First-principles data

DFT (PBE) run on LaSc2AlN4 (P2/m) finished: directionally averaged hole effective mass (harmonic mean) = 0.414 m_e, VRH shear modulus G = 88.00 GPa, E_VRH = 222.9 GPa, Hill-averaged Poisson ratio = 0.267, isotropic aggregate VP = 7.428 km s⁻¹
DFT-LDA run on KLiNb2O6 (R32), at 16 GPa finished: directionally averaged hole effective mass (harmonic mean) = 1.542 m_e
PBE+D3(BJ) run on Mo2W2Se5Te3 (P3m1, No. 156) (remark: doubtful: the gap is so narrow that the bands may be inverted) finished: directionally averaged hole effective mass (harmonic mean) = 1.178 m_e
DFT (PBEsol) run on SnGe2SiO8 (C2/m) finished: directionally averaged hole effective mass (harmonic mean) = 1.358 m_e, VRH shear modulus G = 132.0 GPa, E_VRH = 332.3 GPa, Hill-averaged Poisson ratio = 0.258, isotropic aggregate VP = 8.199 km s⁻¹
RPBE run on Mg2GeSiO6 (Cc, No. 9) finished: directionally averaged hole effective mass (harmonic mean) = 3.889 m_e
DFT (PBE) run on rock-salt CaS (Fm-3m), -1.5% biaxial strain in the (001) plane finished: directionally averaged hole effective mass (harmonic mean) = 0.494 m_e, strain-induced change in total energy = 4.999 meV per atom, mean in-plane stress (negative in compression) = -2.296 GPa
DFT-LDA run on ordered PbS0.25Se0.75 (Imm2, No. 44) finished: directionally averaged hole effective mass (harmonic mean) = 0.202 m_e
DFT-LDA run on PbTiO3 (lead titanate) (Pm-3m, No. 221) finished: directionally averaged hole effective mass (harmonic mean) = 0.406 m_e
DFT (PBEsol) run on SnHfPb2O6 (P4/mmm, No. 123), under 20 GPa pressure finished: directionally averaged hole effective mass (harmonic mean) = 0.435 m_e
WC run on NiBr2 (nickel bromide) (R-3m, No. 166) finished: directionally averaged hole effective mass (harmonic mean) = 0.912 m_e, largest atomic spin magnetic moment = 1.384 μB [expt.: ordered moment 2 μB (for Ni)]
rSCAN run on Al6P5As (P3m1), at 2 GPa finished: directionally averaged hole effective mass (harmonic mean) = 0.412 m_e
DFT (PBE) run on BiCs3SbI9 (P3m1, No. 156) finished: directionally averaged hole effective mass (harmonic mean) = 1.285 m_e
PBE+D3 run on orthorhombic silver sulfate (Fddd, No. 70) finished: directionally averaged hole effective mass (harmonic mean) = 1.242 m_e
r2SCAN meta-GGA run on Li3PO4 (I4/mmm) finished: directionally averaged hole effective mass (harmonic mean) = 1.429 m_e
DFT (PBEsol) run on AlGaIn2S6 (P-6m2, No. 187), under 2 GPa pressure (remark: doubtful) finished: directionally averaged hole effective mass (harmonic mean) = 0.813 m_e
DFT (PBE) run on Sc2GaN3 (C2/m), -3% uniaxial strain along [100], other dimensions held finished: directionally averaged hole effective mass (harmonic mean) = 0.537 m_e, strain-induced change in total energy = 13.56 meV per atom, uniaxial stress (tension positive) = -13.21 GPa
GFN1-xTB (tight binding) run on HfSi4C5 (Cm) (remark: doubtful) finished: directionally averaged hole effective mass (harmonic mean) = 3.599 m_e
mBJ run on ScLaMgO4 (I4mm, No. 107), fixed MgLaLuO4 cell (remark: doubtful) finished: directionally averaged hole effective mass (harmonic mean) = 2.529 m_e
r2SCAN meta-GGA run on β-potassium carbonate (C2/c, No. 15), uniaxial strain ε = +1.5% along [010] (remark: doubtful) finished: directionally averaged hole effective mass (harmonic mean) = 4.720 m_e
r2SCAN+rVV10 run on Sb3AsSe3 (R3m, No. 160), +2.4% [1-100] uniaxial strain, lateral dimensions fixed (remark: doubtful) finished: directionally averaged hole effective mass (harmonic mean) = 1.011 m_e
WC run on AlGaIn2O6 (P-6m2, No. 187), -0.75% biaxial strain parallel to (0001) (remark: doubtful) finished: directionally averaged hole effective mass (harmonic mean) = 1.864 m_e
DFT-LDA run on InNaGeS4 (P6_3, No. 173), under 2 GPa pressure (remark: doubtful) finished: directionally averaged hole effective mass (harmonic mean) = 1.495 m_e
DFT (PBEsol) run on Al5PAsSb3 (R3m, No. 160) finished: directionally averaged hole effective mass (harmonic mean) = 0.208 m_e
PBEsol+D3 run on ordered Sb2S1.5Se1.5 (Pmc2_1, No. 26), +3.6% [001] uniaxial strain, lateral dimensions fixed finished: directionally averaged hole effective mass (harmonic mean) = 0.617 m_e
DFT (PBE) run on LuAlO3 (LuAP) (R32, No. 155), fixed ScAlO3 cell finished: directionally averaged hole effective mass (harmonic mean) = 1.662 m_e
DFT (PBE) run on ordered In0.4Al0.6As (R3m, No. 160), +3% biaxial strain parallel to (0001) finished: directionally averaged hole effective mass (harmonic mean) = 0.143 m_e
r2SCAN meta-GGA run on Ga4Al2P3As3 (P1, No. 1), uniaxial strain ε = -2% along [010] finished: directionally averaged hole effective mass (harmonic mean) = 0.231 m_e, strain-induced change in total energy = 3.540 meV per atom, uniaxial stress (tension positive) = -2.639 GPa
DFT-LDA run on AlInCu2O4 (P2/m, No. 10) finished: directionally averaged hole effective mass (harmonic mean) = 1.090 m_e
DFT (PBEsol) run on Be4SeS3 (P-43m) finished: directionally averaged hole effective mass (harmonic mean) = 0.420 m_e
DFT (PBE) run on rock-salt lithium chloride, (110) in-plane biaxial strain of +4.5%, no out-of-plane cell relaxation (remark: doubtful) finished: directionally averaged hole effective mass (harmonic mean) = 1.178 m_e
DFT (PBEsol) run on ordered Na0.25Li0.75H (Pmmm, No. 47), (100) in-plane biaxial strain of +1.5%, no out-of-plane cell relaxation finished: directionally averaged hole effective mass (harmonic mean) = 0.631 m_e, strain-induced change in total energy = 0.552 meV per atom, mean in-plane stress (negative in compression) = 1.312 GPa
DFT (PBEsol) run on MoCrO6 (Amm2), +1.5% biaxial strain in the (001) plane, other dimensions held finished: directionally averaged hole effective mass (harmonic mean) = 1.569 m_e, strain-induced change in total energy = 3.970 meV per atom, mean in-plane stress (negative in compression) = 3.442 GPa